Ag2S2O7 (P-1); rev-vdW-DF2; calculated widest gap in the density of states around E_F 2.012 eV; calculated E_LUMO − E_HOMO 2.012 eV
orthorhombic GaLaO3 (No. 62), point defect Sr_{La}, 1 in every 8 substituted; HSE06 hybrid DFT (remark: doubtful: the k-mesh, or the interpolation on it, may be too coarse); calculated widest gap in the density of states around E_F 5.045 eV; vs expt.: undoped GaLaO3 (Pnma): band gap = 4.4 eV
alpha-CdP2, point defect Fe_{Cd}, 1 in every 8 substituted; HSE06 hybrid DFT; calculated widest gap in the density of states around E_F 1.822 eV; calculated E_LUMO − E_HOMO 1.822 eV; net μ_spin per cell 4 μB; highest spin magnetic moment among all atomic sites 3.545 μB; vs expt.: undoped CdP2 (phase not stated): band gap = 1.93 eV (approximate)
SrHN (No. 63), point defect S_{N}, 1 in every 16 substituted; HSE06 hybrid DFT; calculated widest gap in the density of states around E_F 1.635 eV; calculated E_LUMO − E_HOMO 1.635 eV; net μ_spin per cell 1 μB; highest spin magnetic moment among all atomic sites 0.317 μB
ordered Ge2.5Si4.5C (No. 8); B3LYP (remark: doubtful); calculated widest gap in the density of states around E_F 0.340 eV; calculated E_LUMO − E_HOMO 0.340 eV
BaMg2MnSe4 (Cmcm); HSE06 hybrid DFT; calculated widest gap in the density of states around E_F 2.561 eV; calculated E_LUMO − E_HOMO 2.561 eV; highest spin magnetic moment among all atomic sites 4.382 μB
Sr2ZnNBi (No. 11); r2SCAN0; calculated widest gap in the density of states around E_F 1.590 eV; calculated E_LUMO − E_HOMO 1.590 eV
Sn3HfS6Se2 (No. 6), neutral point defect V_{Sn} (next to 6 S), periodic cell with 24 atoms; HISS; calculated widest gap in the density of states around E_F 1.125 eV; calculated E_LUMO − E_HOMO 1.125 eV